Experiment gives Tl4PbTe3 (I4/mcm) a band gap of 0.19 eV (tetragonal, single crystal, ellipsometry / UV-vis diffuse reflectance).
Q: What does HSE06 give for Tl₄PbTe₃ (space group I4/mcm, tetragonal)?
A: The calculated minimum direct energy gap is 0.37 eV, the calculated E_g (with SOC) is 0.08 eV and the calculated SOC-corrected minimum direct gap is 0.08 eV.